DFT results

When CaYO(BO3) (No. 62) is calculated with r2SCAN+rVV10, the mean atomic volume is 13 Å³/atom.
We ran r2SCAN on BiMg2O4 (No. 12) and found that its mean atomic volume is 13 Å³/atom.
We ran r2SCAN0 on Ba11Sr4CaO16 (No. 139) and found that its mean atomic volume is 20 Å³/atom.
Measurements on AgAlS2 (I-42d) find a volume of 20.80 Å³/atom (diffraction). When chalcopyrite AgAlS2 is calculated with r2SCAN, the mean atomic volume is 21 Å³/atom.